{"compound": "As2TeSe2", "space_group": "No. 12", "method": "r2SCAN+rVV10", "volume [Å³/atom]": 26.1}
{"compound": "MgGa2Se4", "space_group": "I-4", "method": "r²SCAN", "volume [Å³/atom]": 25.6}
{"compound": "minyulite (KAl2(PO4)2F·4H2O)", "method": "HSE06+D3", "volume [Å³/atom]": 9.4, "experiment": "volume 9.66 Å³/atom (diffraction)"}
{"compound": "ZnIn2SiAs4", "space_group": "No. 121", "method": "r²SCAN", "volume [Å³/atom]": 24.8}
{"compound": "spinel magnesium thioaluminate", "method": "r²SCAN", "volume [Å³/atom]": 18.9, "experiment": "MgAl2S4 (Pnma): volume 19.10 Å³/atom (diffraction)"}
{"compound": "MgHg2Cd2Te5", "space_group": "No. 119", "method": "r2SCAN+rVV10", "volume [Å³/atom]": 34.4}
{"compound": "BaY2Si2O7F2", "space_group": "No. 2", "method": "r²SCAN", "volume [Å³/atom]": 13.4, "experiment": "volume 13.37 Å³/atom (293 K, diffraction)"}
{"compound": "Ba10GdY4Cu15O35", "space_group": "No. 47", "method": "r²SCAN", "volume [Å³/atom]": 13.2}